{"compound": "LiNO3", "space_group": "R-3c", "method": "HSEsol", "calculated electronic band gap [eV]": 4.99}
{"compound": "MoSi2-type TaNi2", "system": "P = 9 GPa", "method": "DFT-PBE", "density of states within about 0.2 eV of the Fermi energy [states/eV per atom]": 0.439, "mean Fermi speed [10⁵ m/s]": 4.193, "directionally averaged bare plasma frequency [eV]": 4.252, "in-plane Drude plasma frequency [eV]": 4.405, "ωp ∥ c [eV]": 3.929, "ρ × λ (directional average) [10⁻¹⁶ Ω m²]": 12.92}
{"compound": "L10 TiGa", "space_group": "P4/mmm", "system": "-2.4% uniaxial deformation along [001]", "method": "DFT-PBE", "cell length a [Å]": 2.839, "lattice parameter c [Å]": 3.877, "mass per unit volume [g/cc]": 6.248, "average distance from each atom to its closest neighbor [Å]": 2.791, "shortest Ti nearest-neighbour distance [Å]": 2.791, "longest center-to-vertex distance in the Ti coordination polyhedron [Å]": 2.839}
{"compound": "ordered NaReAs0.5P0.5", "space_group": "P4mm", "method": "PET-OMat-S (machine-learned potential)", "cell volume per atom [Å^3/atom]": 19.0}
{"compound": "RuNi", "space_group": "P4/mmm", "method": "DFT-r2SCAN", "cell volume per atom [Å^3/atom]": 12.1}
{"compound": "hcp rhodium", "space_group": "P6_3/mmc", "system": "-1% uniaxial deformation along [0001]", "method": "DFT-r2SCAN", "remark": "doubtful", "mean Fermi speed [10⁵ m/s]": 3.863, "total energy per atom referenced to zero strain [meV/atom]": 1.103}
{"compound": "cubic perovskite lanthanum aluminate", "method": "BLYP+D4", "remark": "without LO-TO splitting", "highest optical phonon frequency at Γ [cm^-1]": 655}
{"compound": "manganese silicon nitride", "space_group": "Pna2_1", "system": "+1% biaxial strain parallel to (010)", "method": "DFT-r2SCAN", "calculated electronic band gap [eV]": 2.55, "experimental value": "unstrained MnSiN2 (Pna21): band gap = 3.5 eV (powder, diffuse reflectance)"}